Simulation summary

Q: What does r2SCAN+rVV10 give for Hg1 O7 U2 (space group R-3m)?
A: The volume per atom is 12.8 Å3/atom.

Q: What does r2SCAN meta-GGA give for NdNiIn2 (space group Cmcm)?
A: The volume per atom is 21.7 Å3/atom.

Experimentally, NbB (Cmcm) has a volume of 11.39 Å³/atom (diffraction).
Task: estimate the DFT (PBE) result for CrB-type NbB (space group Cmcm).
Answer: volume per atom 11.5 Å3/atom

Task: estimate the DFT (PBE) result for Nb1 S1 Si1 (space group Immm).
Answer: volume per atom 16.6 Å3/atom

Experiment gives LiCl (Fm-3m) a volume of 17.00 Å³/atom (diffraction).
Task: estimate the HSE06+D3 result for LiCl (space group Fm-3m).
Answer: volume per atom 15.6 Å3/atom

When Ag2SO4 (Fddd) is measured, the volume is 13.40 Å³/atom (diffraction).
Q: What does r2SCAN+D4 give for orthorhombic Ag2SO4 (space group Fddd)?
A: The volume per atom is 13.5 Å3/atom.

Measurements on ZrGeO4 (I41/a) find a volume of 10.41 Å³/atom (diffraction).
Q: What does r2SCAN meta-GGA give for zirconium orthogermanate (space group I41/amd)?
A: The volume per atom is 11.8 Å3/atom.

Task: estimate the r2SCAN meta-GGA result for epsilon-tungsten hemicarbide.
Answer: volume per atom 12.5 Å3/atom

Q: What does r2SCAN+rVV10 give for tetragonal barium carbodiimide?
A: The volume per atom is 16.1 Å3/atom.

Task: estimate the r2SCAN+rVV10 result for As1 La1 Pd1 (space group P63/mmc).
Answer: volume per atom 22.1 Å3/atom

When Li2WO4 (R-3) is measured, the volume is 13.61 Å³/atom (diffraction).
Q: What does r2SCAN meta-GGA give for dilithium tungstate-I?
A: The volume per atom is 13.5 Å3/atom.

Q: What does DFT (PBE) give for Al1 Ni2 Pt6 (space group P-31m)?
A: The volume per atom is 14.5 Å3/atom.